| compound | symmetry | system | measured | theory | remark | result |
|---|---|---|---|---|---|---|
| TiPtGeSi | #99 | - | - | PBEsol | - | DOS within ~0.2 eV of EF 0.721 states/eV per atom; average Fermi velocity 3.969 10⁵ m/s; arithmetic mean of the Voigt and Reuss shear moduli 47.02 GPa; VRH Young's modulus 128.3 GPa; C11 166.9 GPa; C12 152.4 GPa |
| InScAu2S4 | #17 | - | - | PBEsol | - | enthalpy of formation -0.63 eV atom⁻¹ |
| Y3Co3Ge | Cmcm | - | - | MACE-MPA-0 (machine-learned potential) | - | lowest ω_opt(Γ) (< 0 if imaginary) 56.85 cm-1 |
| Ni2Pd2CoMn | #10 | - | - | PET-OMat-S (machine-learned potential) | - | lowest ω_opt(Γ) (< 0 if imaginary) 62.81 cm-1 |
| ordered Mg0.25Hg0.75Se | #160 | - | - | PBEsol+SOC | doubtful: it includes the strain energy of another functional's geometry | enthalpy of formation -0.46 eV atom⁻¹ |
| YTaN2 | P63/mmc | - | - | r2SCAN | - | DOS within ~0.4 eV of EF 0.035 states/eV per atom |
| RbCr5S8 | C2/m | +0.5% biaxial strain in the (001) plane | unstrained RbCr5S8 (C2/m): volume = 18.40 Å³/atom (diffraction) | PET-OMat-S (machine-learned potential) | - | atomic volume 19.3 A^3/atom |
| IrO2 | P42/mnm | +6.75% shear strain between [110] and [001] | unstrained IrO2 (rutile, P42/mnm): band gap = 0 eV (metallic, no gap) | HISS | - | computed band-gap energy 0.00 eV |
| InAlSe3 | #160 | - | - | SG4 | - | hole effective mass (harmonic mean over directions) 0.562 m_e |
| Co2C | #58 | -1.6% uniaxial strain along [001] | Co2C (Pnnm): a = 4.465 Å (powder, on the paper's own axes); unstrained Co2C (Pnnm): density = 7.76 g/cm³ | r2SCAN | - | lattice parameter along the a axis 4.348 Å; lattice constant b 4.347 Å; unit-cell parameter c 2.814 Å; density 8.110 g/cm^3; mean nearest-neighbor separation 1.877 Å; minimum distance from C to its nearest neighbors 1.877 Å |
| RhCuCo4Ti2 | #123 | at 5 GPa | - | PBEsol | - | atomic volume 11.4 A^3/atom |
| Y3ScO6 | R-3 | at 16 GPa | - | HSE06 | - | lattice parameter along the a axis 9.191 Å; unit-cell parameter c 10.56 Å; density 5.256 g/cm^3; mean nearest-neighbor separation 2.089 Å; minimum distance from Sc to its nearest neighbors 2.046 Å; longest Sc bond length in the first coordination shell 2.081 Å |
| Ni2FeRhO6 | #146 | R3 order with 75% unlike pairs | - | SevenNet-0 (machine-learned potential) | - | configurational energy relative to the ordered R3 structure containing 100% unlike pairs 3.957 meV per atom |
| Heusler AlCo2Ta | - | +1% biaxial strain in the (001) plane, other dimensions held | unstrained AlCo2Ta (Fm-3m): saturation moment per atom = 0.375 μB | MVS | - | total magnetic moment per atom 0.50 μB per atom |
| HgLaSbS | #166 | - | - | r2SCAN | - | atomic volume 29.2 A^3/atom |
| PtRbCsH4 | #119 | +1% uniaxial strain along [100] | - | PBEsol | - | strain energy per atom 0.069 meV per atom; uniaxial stress (+ tensile, − compressive) 0.102 GPa |
| YAgO2 | P63/mmc | - | - | PBEsol | - | average electron effective mass 0.60 m_e |
| XeN2O4F2 | #2 | - | - | r2SCANh | - | computed band-gap energy 3.33 eV |
| AuMnF6 | #148 | - | - | HSE06 | - | total magnetic moment per atom 0.25 μB per atom |
| ordered In0.625Ga0.25Sc0.125N | #156 | - | - | AK13 | doubtful | direction-averaged optical dielectric constant 6.473; mean long-wavelength refractive index 2.544 |
| Ni5Co | #65 | - | - | MEAM (force field) | - | atomic volume 11.0 A^3/atom |
| Cr3NiP4 | Pm | - | - | r2SCAN | - | total magnetic moment per atom 0.28 μB per atom |
| MnCr2TaO8 | #8 | - | - | PBEsol+DMFT | - | largest local d moment surviving at long times in the paramagnet 2.931 μ_B; largest instantaneous d-shell magnetic moment 3.112 μ_B |
| Ir2Ru3Si5 | #12 | - | - | PBEsol | - | enthalpy of formation -0.59 eV atom⁻¹ |
| TaNbW2Co8 | P3m1 | -3% uniaxial strain along [1-100] | - | HSE06 | - | atomic volume 11.8 A^3/atom |
| RbErS2 | R-3m | at 2 GPa | - | r2SCAN | - | highest spin moment of any atom 2.803 μ_B |
| CrRbS2 | #15 | - | - | PBEsol | - | computed band-gap energy 0.00 eV |
| Au2SbSe | #166 | - | - | HSE06 | - | atomic volume 21.6 A^3/atom |
| AsVO4 | #88 | - | - | PBEsol | - | atomic volume 10.6 A^3/atom |
| Al2Sr3O6 | #167 | - | - | PBEsol | doubtful: two programs disagree under PBEsol | lowest ω_opt(Γ) (< 0 if imaginary) 41.61 cm-1 |
| Zr3Fe2Co | P4/mmm | - | - | PBEsol | - | atomic volume 15.3 A^3/atom |
| HgAu2SiSe4 | #31 | - | - | r2SCAN | - | enthalpy of formation -0.20 eV atom⁻¹ |